compound & symmetry & case & theory & remark & result & measured \\
\hline
Y$_2$Sc$_2$GaN$_5$ & No. 8 & fixed Y$_2$Sc$_2$InN$_5$ cell & LAK & - & computed minimum direct band gap 1.936 eV & - \\
PbCl2 & P3m1 & - & rVV10 & - & V/N 30.6 Å³/atom & PbCl2 (Pnma): volume = 25.91 Å³/atom (diffraction) \\
FeSbS4 & Cm & - & PBE+D3(BJ) & - & formation enthalpy -0.25 eV per atom & - \\
RbScO$_2$ & No. 194 & - & HSEsol & - & computed band gap 5.01 eV & - \\
SnO$_2$ & No. 154 & - & PBE & - & V/N 18.3 Å³/atom & SnO2 (P42/mnm): volume = 11.92 Å³/atom (diffraction) \\
BaCd$_2$CTe & No. 156 & - & PBE & - & lattice parameter along the a axis 4.381 Å; lattice parameter c 7.986 Å; volumetric mass density 6.277 g/cc; avg. NN distance r$_{NN}$ 2.637 Å & - \\
ZnSc$_2$S$_2$Se$_2$ & No. 35 & fixed ZnAl$_2$S$_2$Se$_2$ cell & LDA & - & computed band gap 1.12 eV & - \\
Tl$_3$AsO$_3$ & No. 160 & - & PBEsol & - & V/N 20.0 Å³/atom & - \\
IrCu$_2$Al$_3$ & No. 42 & - & PBE & doubtful: it includes the strain energy of another functional's geometry & formation enthalpy -0.25 eV per atom & - \\
PbSnCSe & R3m & - & LDA & - & electron effective mass m* 0.32 m_0 & - \\
Fe & No. 225 & - & PBEsol & doubtful & lattice parameter along the a axis 3.403 Å; volumetric mass density 9.411 g/cc; avg. NN distance r$_{NN}$ 2.406 Å & a = 3.591 Å (γ, fcc, 295 K); Fe (Im-3m): density = 7870 kg/m³ (at STP) \\
H$_2$TiWO$_6$ & No. 146 & - & PBEsol & - & lattice parameter along the a axis 4.583 Å; lattice parameter c 13.93 Å; volumetric mass density 6.482 g/cc; avg. NN distance r$_{NN}$ 1.532 Å & - \\
CuAu-type CuInSe$_2$ & - & biaxially strained by -2% in the (001) plane & PBEsol & - & energy difference ΔE with respect to the unstrained lattice 4.153 meV atom⁻¹; mean biaxial stress (tension positive) -1.367 GPa & - \\
ordered Sc$_{0.25}$In$_{0.25}$Al$_{0.5}$N & No. 123 & - & PET-OMat-S (machine-learned potential) & - & c$_{44}$ 170.1 GPa; Poisson's ratio from the Hill-averaged bulk and shear moduli 0.226; aggregate compressional wave velocity V$_P$ 8.559 km/s; polycrystalline transverse sound velocity 5.093 km/s; elastic Debye temperature θ$_D$ 763.9 K & - \\
TiSnS$_2$Se$_2$ & - & two-dimensional structure, isotropic in-plane strain of +1.5% & SevenNet-l3i5 (machine-learned potential) & - & energy difference ΔE with respect to the unstrained lattice 3.714 meV atom⁻¹; mean normal membrane stress (tension positive) 0.984 N/m & - \\
inverse spinel MgGa2O4 & Imma & - & PBE & - & electron effective mass m* 0.25 m_0 & - \\
Li2PdS2 & Immm & - & r2SCAN & - & V/N 18.3 Å³/atom & - \\
ZrSnSi$_2$O$_8$ & No. 6 & - & PBE & - & V/N 10.5 Å³/atom & - \\
Ga4Al2N3As3 & P3m1 & -2% biaxial strain in the (0001) plane & LDA & - & computed band gap 0.00 eV & - \\
TaSe$_2$ & - & two-dimensional structure & PET-MAD-S 1.6 (machine-learned potential) & - & lowest optical phonon frequency at Γ (imaginary shown as negative) 140.9 cm^-1 & - \\
Ba$_2$SnPbO$_6$ & No. 225 & biaxially strained by +1.6% in the (110) plane & CHGNet 0.3.0 (machine-learned potential) & - & V/N 16.0 Å³/atom & - \\
In$_3$GaAl$_2$Sb$_6$ & No. 115 & biaxially strained by -2% in the (001) plane & PBEsol & - & lattice parameter along the a axis 4.399 Å; lattice parameter c 19.29 Å; volumetric mass density 5.334 g/cc; avg. NN distance r$_{NN}$ 2.694 Å; minimum first-shell coordination distance d$_{min}$ of Sb 2.656 Å; longest center-to-vertex distance in the Sb coordination polyhedron 2.789 Å & - \\
SnPb$_5$C$_4$Ge$_2$ & No. 156 & 2 GPa & LAK & - & computed band gap 0.00 eV & - \\
ZnGa$_2$S$_4$ & No. 121 & - & r2SCAN+D3(BJ) & - & ΔE (vs. I-4 phase) 7.35 meV atom⁻¹ & - \\